Computed values

Crystal; Symmetry; Case; Method; Remark; Result; expt.
TiO2; Pnma; -3% biaxial strain in the (001) plane; GFN1-xTB (tight binding); doubtful: it relaxed to a cell whose proportions differ from the given one's by over 8%; average volume per atom 14.1 Å³/atom; unstrained TiO2 (P42/mnm): volume 10.41 Å³/atom (diffraction)
MgSnZn2O4; #12; -; SevenNet-0 (machine-learned potential); without LO-TO splitting; highest phonon wavenumber at q = 0 (without LO–TO splitting) 459 cm-1; -
Bi4AsO4I; #12; ε = +1.5% along [001], all other strain components zero; r²SCANh; -; theoretical Eg (direct) 1.060 eV; -
CrB; Cmcm; -1% uniaxial strain along [010]; WC; -; "density of states N(E) averaged over approximately EF ± 0.2 eV 0.671 states/eV per atom; average electron speed at the Fermi level 3.382 10⁵ m/s"; -
ilmenite NiTiO3; R-3; +2.4% uniaxial strain along [1-100]; DFT (PBE); -; mean lateral strain ε_lat -0.802 %; -
WTiO4; #65; ε_biax = -4.5% in the (100) plane, all other strains zero; DFT (PBE); -; theoretical bandgap energy 0.00 eV; -
CuFeSe2; #156; ε_biax = -0.75% in the (0001) plane; DFT (PBE); -; relative change in the (0001) interplanar spacing 0.580 %; -
Sc3AlO6; #8; under 4 GPa; RPBE; -; average volume per atom 12.3 Å³/atom; -
ScTiN2; #59; -; PW91; doubtful: it includes the strain energy of another functional's geometry; enthalpy of formation -2.16 eV/atom; -
RuCoNiGe6; #156; -; DFT (PBEsol); -; "mass per unit volume 7.806 g/cm3; average nearest-neighbor distance 2.435 Å; a-axis length 4.020 Å; unit-cell parameter c 9.947 Å; Ge-site bond distance averaged over the first neighbor shell 2.685 Å"; -
ordered Ga0.75Al0.25N; #38; -1% axial strain in the [010] direction; GFN1-xTB (tight binding); -; "ΔE vs. the undeformed cell 0.565 meV atom⁻¹; uniaxial normal stress (compression negative) -1.444 GPa"; -
YAl2InN4; #10; -; DFT (PBEsol); -; B0 205 GPa; -
β-InGaO3; -; ε_biax = +3% in the (001) plane, all other strains zero; DFT (PBEsol); -; me* 0.19 m₀; -
rock-salt HfC; -; -; DFT (PBEsol); without LO-TO splitting; highest phonon wavenumber at q = 0 (without LO–TO splitting) 452 cm-1; -
ordered Al0.5Ga1.5O3; #8; +1% axial strain in the [001] direction; DFT (PBE); -; me* 0.26 m₀; -
MgLaScO4; #107; under 8 GPa; GW (G0W0 from PBE); -; theoretical bandgap energy 4.21 eV; -